First-principles data

[PBEsol+D3(BJ)] NaBeAs (P4/nmm) (remark: without LO-TO splitting): highest Γ-point phonon frequency = 554 1/cm
[SevenNet-l3i5 (machine-learned potential)] NiWO4 (P2/c), -1.5% biaxial strain in the (100) plane (remark: not the ground state; without LO-TO splitting): highest Γ-point phonon frequency = 849 1/cm [measured: unstrained NiWO4 (wolframite, monoclinic P2/c): highest zone-centre phonon 890 cm⁻¹ (powder, Raman spectroscopy)]
[GGA-PBEsol] HfNb2Mo (P4/mmm), +4.5% shear strain between [001] and [100] (remark: without LO-TO splitting): highest Γ-point phonon frequency = 231 1/cm
[r²SCAN] Ge5Si3 (R3m), +1.2% uniaxial strain along [11-20] (remark: without LO-TO splitting): highest Γ-point phonon frequency = 408 1/cm